Calculated properties

| formula | space group | functional | result | expt. |
|---|---|---|---|---|
| Al3PAs2 | C2221 | PET-OMat-S (machine-learned potential) | formation energy -0.53 eV per atom | - |
| α-cesium tin iodide | - | PBEsol | mean atomic volume 46.7 Å³/atom | CsSnI3 (Pnma): volume = 43.59 Å³/atom (300 K, diffraction) |